First-principles data

[RPBE] cubic potassium cobalt fluoride: static dielectric constant = 10.1; vs experiment: static permittivity = 7.04 (capacitance at 100 kHz)
[r2SCAN meta-GGA] B1 potassium bromide: static dielectric constant = 4.8; vs experiment: static permittivity = 4.87 (single crystal, 298 K, at 100 kHz)
[r²SCAN0] Ba3V4O13 [C2/c, no. 15]: static dielectric constant = 9.3; vs experiment: static permittivity = 9.6 (polycrystal, microwave dielectric measurement)
[PBE+D3] cubic cadmium fluoride: static dielectric constant = 9.1; vs experiment: static permittivity = 8.33 (300 K, 100 kHz to 10 MHz)
[RPBE] CaV2O6 [C2/m] (remark: it relaxed far from the starting structure): static dielectric constant = 13.1; vs experiment: static permittivity = 10.2 (ceramic, microwave frequency)
[r²SCAN+D3] monoclinic aluminum molybdate (remark: D3 may have made this false): static dielectric constant = 6.8
[revPBE+D3] bismuth telluroiodide (BiTeI) [P3m1, no. 156]: static dielectric constant = 27.6
[PBEsol+U] Gd2CuO4 [I4/mmm] (remark: on the crystal relaxed again in that, with a U of 7 eV on Cu): static dielectric constant = 21.8; vs experiment: static permittivity = 13.5 (single crystal, in the basal plane, 300 K, infrared reflectance)
[DFT (PBE)] Ba5Ta4O15 [P-3m1, no. 164]: static dielectric constant = 54.2; vs experiment: static permittivity = 30 (ceramic, microwave frequency)
[r²SCAN+D3, with HSE06's ε∞] santarosaite (copper metaborate): static dielectric constant = 5.8; vs experiment: static permittivity = 5.3 (tetragonal, ceramic, 293 K, terahertz time domain spectroscopy)
[RPBE] pyrite FeS2 [Pa-3]: static dielectric constant = 26.7; vs experiment: static permittivity = 26.31 (infrared reflectivity oscillator fit)
[r²SCAN+rVV10] cubic gallium phosphide: static dielectric constant = 11.3; vs experiment: static permittivity = 11.1 (zincblende, 300 K)
[HSE06 hybrid DFT] cadmium chromium sulfide thiospinel: static dielectric constant = 10.2; vs experiment: static permittivity = 9.66 (spinel, 79 K)
[HSE06 hybrid DFT] LiBa4Ta3O12 [P63mc]: static dielectric constant = 39.4; vs experiment: LiBa4Ta3O12 (8H): static permittivity = 28 (polycrystal, 298 K)
[RPBE] barium magnesium fluoride (BaMgF4) [Cmc21, no. 36]: static dielectric constant = 13.9; vs experiment: BaMgF4 (Cmc21): static permittivity = 10 (film)
[PBE+D3] orthorhombic lanthanum gallate: static dielectric constant = 27.5; vs experiment: static permittivity = 27 (by microwave measurement, on a polycrystal)
[BLYP] alpha′-NaV2O5: static dielectric constant = 11.8; vs experiment: static permittivity = 7.5 (single crystal, along c, far-infrared interference fringes at 1.2 THz)
[r²SCAN0] zirconium triselenide (ZrSe3) [P21/m, no. 11]: static dielectric constant = 10.3
[revPBE] monoclinic zinc tungstate: static dielectric constant = 22.6; vs experiment: static permittivity = 16.6
[revPBE+D3] zinc blende cadmium telluride: static dielectric constant = 11.1; vs experiment: static permittivity = 10.2 (zincblende, 300 K)
[DFT (PBEsol)] rock salt magnesium oxide: static dielectric constant = 10.4; vs experiment: static permittivity = 9.8 (periclase)
[r²SCAN+D4] B1 cadmium oxide: static dielectric constant = 16.9; vs experiment: static permittivity = 21.9
[r²SCAN+rVV10, with HSE06's ε∞] Cu3CdTi4O12 [Im-3]: static dielectric constant = 153.0
[r²SCAN+D3] LiF [Fm-3m]: static dielectric constant = 7.9; vs experiment: static permittivity = 9.3 (NaCl structure, single crystal, 298 K)